Computed values

Formula	Space group	Case	Theory	Result	expt.
ZnSc2S4	Fd-3m	-	vdW-DF2	mean atomic volume 22.1 A^3/atom	-
iridarsenite (IrAs2)	P21/c	on the r2SCAN structure	CAM-B3LYP	computed band-gap energy 3.65 eV	optical gap = 1.0 eV (arsenopyrite type, powder, 298 K, approximate value, diffuse reflectance)
scheelite-type strontium molybdate	I4_1/a	-	GGA-PBEsol	mean atomic volume 14.4 A^3/atom	volume = 14.55 Å³/atom (diffraction)
FeB-type manganese monoboride	-	-	PET-OMATPES (a learned potential that was trained on r2SCAN), at its own relaxed structure and not DFT's	E_form -0.52 eV/atom	formation enthalpy = -75.3 kJ/mol, or -0.39 eV/atom (orthorhombic, 298.15 K)
YNaTe4O10	P4_2/nbc	-	HSE06+D3	mean atomic volume 16.2 A^3/atom	volume = 16.82 Å³/atom (298 K, diffraction)
α-phosphorus sesquisulfide	-	-	HSEsol	computed minimum direct band gap 3.43 eV	-
modified-fluorite ruthenium dioxide	-	-	vdW-DF3-opt2	cell parameter a 4.847 angstrom	a = 4.859 Å (time-of-flight neutron powder diffraction)
potassium peroxide	Cmce	-	GGA-PBEsol	mean atomic volume 18.5 A^3/atom	volume = 19.10 Å³/atom (diffraction)
zinc blende cadmium telluride	-	-	rev-vdW-DF2	bulk modulus B 38 GPa	bulk modulus = 42.9 GPa
ZnYCsSe3	Cmcm	using the r2SCAN-rVV10 relaxed structure	mBJ	computed band-gap energy 2.87 eV	band gap = 2.41 eV (orthorhombic, single crystal, (010) face)
manganese tungstate	P2/c	-	LDA, under hydrostatic pressure	bulk modulus B 147 GPa	bulk modulus = 131 GPa (single crystal, high-pressure single-crystal diffraction of Macavei and Schulz)
C14 Fe2Sc	-	-	B3LYP	E_form -0.13 eV/atom	-